{"formula": "cubic SrSnO3", "sg": "Pm-3m, no. 221", "xc": "r2SCAN+D3(BJ)", "longitudinal speed of sound in a polycrystal [km/s]": 7.040, "transverse speed of sound in a polycrystal [km/s]": 4.074, "elastic Debye temperature [K]": 568.0}
{"formula": "zinc-blende HgSe", "sg": "F-43m, no. 216", "experiment": "Debye temperature 151 K (from elastic constants, 10 MHz pulse-echo elastic constants)", "xc": "Stillinger-Weber (force field)", "longitudinal speed of sound in a polycrystal [km/s]": 3.050, "transverse speed of sound in a polycrystal [km/s]": 1.510, "elastic Debye temperature [K]": 165.9}